Formula  Symmetry  Case  Functional  Remark  Mean atomic volume [A^3/atom]  experiment
NiMoTi  No. 69  -  SevenNet-l3i5 (machine-learned potential)  doubtful: it relaxed to a cell whose proportions differ from the given one's by over 8%  14  -
Mn₂Sr₂OTe₂F₂  No. 139  -1% uniaxial strain along [110]  CHGNet 0.3.0 (machine-learned potential)  -  22  -
Ca2N2F  C2/c  -  GGA-PBEsol  -  15  -
SnYMg₂N  No. 123  -  GGA-PBEsol  -  18  -
AuSr₂Sb  No. 123  -  vdW-DF3-opt2  -  30  -
BiAsO₄  No. 60  -  HSE  -  13  BiAsO4 (P21/c): volume 13.35 Å³/atom (diffraction)
ZnHfSc₂  No. 123  -  GGA-PBEsol  -  20  -
BaNaN  I4mm  -  AM05  -  21  -